Calculated properties

At the HSE level, GaAlPSb [Pmm2, no. 25] (remark: doubtful: the step to a band edge, which was taken from another method's bands, may not hold here) shows a calculated smallest direct gap of 1.089 eV.

At the optB88-vdW level, Ga₂ScBN₄ [P3m1, no. 156] (on the lattice of Ga2AlBN4) shows a calculated smallest direct gap of 2.300 eV.

At the GGA-PBE level, Mg₄SnSiO₈ [P3m1, no. 156] shows a calculated smallest direct gap of 3.041 eV.

According to HSE, marcasite-type OsP2 [Pnnm] (+2% uniaxial strain along [100], other dimensions held) has a calculated smallest direct gap of 1.812 eV.

According to PBE0@PBE, MgZnSn₂O₆ [R3, no. 146] (-1.5% biaxial strain in the (0001) plane) has a calculated smallest direct gap of 4.790 eV.

At the GGA-PBE level, Ga3AlPSb3 [P1] (on the lattice of Ga3AlPAs3) (remark: doubtful: the gap is so narrow that the bands may be crossed or inverted) shows a calculated smallest direct gap of 0.153 eV.

At the PBE+D3 level, Na2Ag2SeTe [P4mm] shows a calculated smallest direct gap of 0.271 eV.

According to GGA-PBE, PbSrHf₂O₆ [Amm2, no. 38] (on the lattice of BaSrHf2O6) has a calculated smallest direct gap of 3.606 eV.

According to DFT-LDA, CaPbTi₂O₆ [Amm2, no. 38] has a calculated smallest direct gap of 2.490 eV.

At the GLLB-SC level, MgO [Fm-3m] shows a calculated smallest direct gap of 8.276 eV. Experimentally, MgO (Fm-3m) has a band gap of 7.77 eV (reflectance).

At the GW (G0W0 from PBE) level, cubic barium titanate (-1% biaxial strain in the (001) plane) shows a calculated smallest direct gap of 3.167 eV. As measured, unstrained BaTiO3 (Pm-3m) has a band gap of 3.41 eV (thermal gap from high-temperature equilibrium conductivity (above 600 C), conductivity minimum vs PO2).

According to DFT-LDA, Sr₂ZrSnO₆ [P4/m, no. 83] (+1% biaxial strain in the (110) plane) has a calculated smallest direct gap of 3.666 eV.

At the HSE06@PBE level, W₂MoO₉ [Cmmm, no. 65] (+2.4% uniaxial strain along [010], other dimensions held) shows a calculated smallest direct gap of 2.519 eV.

According to RPBE+D3, In₂GeSiO₇ [Cm, no. 8] (+2% biaxial strain in the (010) plane) has a calculated smallest direct gap of 2.554 eV.

At the PBE0 level, Cs₂YAsSe [P-6m2, no. 187] (+1% biaxial strain in the (0001) plane) (remark: doubtful: the step to a band edge, which was taken from another method's bands, may not hold here) shows a calculated smallest direct gap of 1.251 eV.

According to GLLB-SC, hafnium tetrachloride [P2/c, no. 13] has a calculated smallest direct gap of 6.412 eV.